Calculated properties

[HSE06, with r²SCAN's spin-orbit correction] tetragonal HgBeTe2 (space group #122): calculated bandgap of the PV cell absorber = 1.61 eV
[DFT-r2SCAN] tetragonal Mg15HgIn4(001) slab (space group #123): surface formation energy = 0.80 J m⁻²
[r²SCAN+U] monoclinic Sr2MnMoO6: calculated band gap E_g = 1.34 eV
[the RPA on formation and cohesion (on r²SCAN's orbitals)] tetragonal MgGa2SnN4 (space group #121): RPA atomization energy per atom = 4.17 eV/atom
[DFT-r2SCAN] orthorhombic Th3AuC (space group #63): bulk modulus = 86 GPa
[DFT-HSE06] half-Heusler LiGaSi: calculated minimum vertical gap between the valence and conduction bands = 2.14 eV, bandgap calculated with spin–orbit coupling (SOC) = 0.52 eV
[DFT-r2SCAN] hexagonal Zr4AlC3 (space group #194): G = 125 GPa, elastic modulus = 298 GPa
[DFT-r2SCAN] rhombohedral Y2S3 (space group #167): volume = 25.4 Å³/atom [lab value: Y2S3 (P21/m): volume = 23.57 Å³/atom (293 K, diffraction)]